Simulation summary

orthorhombic NaBaP3O9 in P212121, no. 19 by revTPSS → calculated direct band gap 5.76 eV
chalcopyrite MnGeAs2 by MS2 → calculated direct band gap 1.35 eV
tetragonal Ru2Ge3, structure relaxed at the r²SCAN level by CAM-B3LYP → calculated direct band gap 3.06 eV; vs experiment: band gap = 0.34 eV (tetragonal high-temperature phase, high-temperature phase, gap derived from resistivity, resistivity vs temperature)
tetragonal BaCuTeF in P4/nmm, no. 129 by r2SCAN+D4 → calculated direct band gap 1.22 eV; vs experiment: band gap = 2.3 eV (P4/nmm, 298 K, bulk)
RbSn2Br5 in I4/mcm, on the r2SCAN+rVV10 structure by HSE06 hybrid DFT → calculated direct band gap 3.25 eV; vs experiment: band gap = 3.08 eV (powder, diffuse reflectance)
CeRu4P12 in Im-3 by r2SCAN0 → calculated direct band gap 0.87 eV; vs experiment: optical gap = 0.2 eV (filled skutterudite, optical)
1T-PtS2 in P-3m1, no. 164 by PBE0 (remark: it relaxed far from the starting structure) → calculated direct band gap 3.18 eV
trigonal Bi4GeTe7 in P-3m1, no. 164, r2SCAN+rVV10 optimized structure by B3LYP (remark: it relaxed far from the starting structure) → calculated direct band gap 1.31 eV; vs experiment: band gap = 0.17 eV (layered, alternating Bi2Te3 quintuple and GeBi2Te4 septuple layers, PbBi4Te7 type, single crystal, 23 K, ARPES)
monoclinic SrCrO4, structure relaxed at the r²SCAN level by HSE06 hybrid DFT → calculated direct band gap 4.31 eV
orthoferrite SmFeO3 in Pnma, no. 62 by HSE06 hybrid DFT (remark: 4f levels left out) → calculated direct band gap 3.62 eV; vs experiment: optical gap = 2.06 eV
inverse spinel NiFe2O4 in Imma, no. 74 by r2SCAN0 → calculated direct band gap 4.65 eV
GdAlO3 perovskite in Pnma, no. 62 by rVV10 → calculated direct band gap 3.20 eV; vs experiment: optical gap = 7.08 eV (host exciton energy)